First-principles data

ErIrP [Pnma] by r2SCAN -> average volume per atom 17 Å^3/atom
CdN2Si [Pna21] by r2SCAN+rVV10 -> average volume per atom 12 Å^3/atom
BaBiRh [C2/m] by r2SCAN -> average volume per atom 30 Å^3/atom
Ag8Ga7MoO16 [R-3m] by HSE06 -> average volume per atom 12 Å^3/atom
CaHf15O31 [P1] by r2SCAN -> average volume per atom 12 Å^3/atom
PbMgF4 [Cmc21] by r2SCAN+rVV10 -> average volume per atom 13 Å^3/atom
ordered MgSnSb1.875As0.125 [C2] by HSE06 -> average volume per atom 34 Å^3/atom
N2O3Ti3 [Cmcm] by r2SCAN -> average volume per atom 11 Å^3/atom
NbPt8 [I4/mmm] by r2SCAN -> average volume per atom 15 Å^3/atom
Rh2O3 [R-3c], no spin by r2SCAN -> average volume per atom 11 Å^3/atom
Dy2Nb3Si4 [P21/c] by r2SCAN -> average volume per atom 18 Å^3/atom
AsAuCu2Te4 [I-42m] by r2SCAN+rVV10 -> average volume per atom 27 Å^3/atom
CsNaS [P4/nmm] by r2SCAN+rVV10 -> average volume per atom 30 Å^3/atom; vs measured: volume 30.43 Å³/atom (diffraction)
I4KRbZn [P21/m] by r2SCAN+rVV10 -> average volume per atom 41 Å^3/atom
C8F12PtS4 [P21/c] by r2SCAN+D4 -> average volume per atom 14 Å^3/atom; vs measured: volume 14.85 Å³/atom (150 K, diffraction)
Bi3Ca10Pb3 [P-62m] by r2SCAN+rVV10 -> average volume per atom 33 Å^3/atom
Nb14S5 [Pnma] by r2SCAN -> average volume per atom 16 Å^3/atom; vs measured: volume 16.24 Å³/atom (diffraction)
Nb4O32PtSr23 [Amm2] by r2SCAN -> average volume per atom 17 Å^3/atom
N2Ti3 [R-3c] by PBEsol -> average volume per atom 11 Å^3/atom
chalcopyrite CuGaTe2 [I-42d] by r2SCAN -> average volume per atom 27 Å^3/atom
FePd7 [I4/mmm] by r2SCAN -> average volume per atom 15 Å^3/atom
Cs4F6Mg [R-3c] by r2SCAN+rVV10 -> average volume per atom 21 Å^3/atom
AlRh7 [Fm-3m] by r2SCAN -> average volume per atom 14 Å^3/atom
Cu3Ni4Si [I4/mmm] by r2SCAN -> average volume per atom 11 Å^3/atom
Hf20Ag3BeSn12 [P-31m] by r2SCAN -> average volume per atom 21 Å^3/atom
Ni9Pt2Sb [P-3m1] by r2SCAN -> average volume per atom 12 Å^3/atom
InNaS2 [Pna21] by r2SCAN -> average volume per atom 27 Å^3/atom; vs measured: InNaS2 (R-3m): volume 20.76 Å³/atom (diffraction)
ScFe6Ge6 [P6/mmm] by r2SCAN -> average volume per atom 14 Å^3/atom; vs measured: volume 13.66 Å³/atom (diffraction)
Ag2HfO3 [C2/m] by r2SCAN -> average volume per atom 15 Å^3/atom
SbSi11Y20 [Amm2] by r2SCAN -> average volume per atom 25 Å^3/atom
PtTiZn2 [Cmcm] by r2SCAN -> average volume per atom 15 Å^3/atom
AlN3Zr6 [P21/m] by r2SCAN -> average volume per atom 16 Å^3/atom